Computed values

Formula; Space group; Case; Functional; V/N [Å³ per atom]; measured
Y2HfTaN5; Cm; -; GGA-PBEsol; 14; -
VF2; Pa-3, No. 205; -; GGA-PBE; 12; VF2 (P42/mnm): volume = 12.44 Å³/atom (diffraction)
Bi2CuO2I3; P4/nmm, No. 129; -; r2SCAN+rVV10; 25; -
Er7Au2; C2/c; -; r²SCAN; 28; -
Hf4Ir7Si6; Im-3m, No. 229; -; GGA-PBE; 15; -
MnFe2Sn2O7(OH)3; Pmn21, No. 31; -; r2SCAN+U; 10; -
NiAs-type MnSb; P63/mmc; -; r²SCAN; 22; volume = 21.26 Å³/atom (diffraction)
HoScPd; Pnma, No. 62; -; r²SCAN; 22; -
BiCuS2; Cmc21; -; r²SCAN; 22; BiCuS2 (Pnma): volume = 21.81 Å³/atom (diffraction)
PbAuF8; P-1, No. 2; -; HSE; 17; -
BaAuF; P4/nmm, No. 129; -; r2SCAN+rVV10; 24; -
Rh4GeTe7; R3; -; optB86b-vdW; 22; -
La3S4; I-43d; -; GGA-PBEsol; 23; volume = 23.52 Å³/atom (diffraction)
half-Heusler TaCoSn; F-43m, No. 216; -; GGA-PBE; 18; -
MgGa2Se4; I-4; -; r2SCAN+rVV10; 25; -
ordered Cs0.75Li0.25Pb; Cmcm, No. 63; -; r²SCAN; 48; -
Mn2NbSbO8; Imm2, No. 44; -; GGA-PBE; 11; -
Li4CaTe3; R-3m, No. 166; -; GGA-PBE; 25; -
NaInS2; I41/amd, No. 141; -; r2SCAN+rVV10; 21; NaInS2 (R-3m): volume = 20.76 Å³/atom (diffraction)
ReCl4; Cmce; -; r2SCAN+rVV10; 23; -
CuMg4Ni2O8; P-1, No. 2; -; r²SCAN; 10; -
MnFeCo; Pnma, No. 62; -; r²SCAN; 12; -
La2GeCl2; P-3m1, No. 164; -; GGA-PBE; 33; -
LiOsB; Fddd; -; r²SCAN; 12; -
Sn2B2O3Te2; P3, No. 143; non-spin-polarized; r2SCAN+rVV10; 23; -
osarsite (OsAsS); -; -; r²SCAN; 17; -
claudetite II (As2O3); P21/c; -; HSE06+D3; 16; volume = 15.30 Å³/atom (diffraction)
CsBaGaBi2; Ima2, No. 46; -; r2SCAN+rVV10; 41; -
MgP2; P21/c, No. 14; -; r²SCAN; 23; -
LaAlH6; R-3m, No. 166; -; r²SCAN; 10; -
Tl2WCl6; I4/mmm, No. 139; -; r2SCAN+rVV10; 26; -
Na2Mn3F12; R-3, No. 148; -; r2SCAN+U; 12; -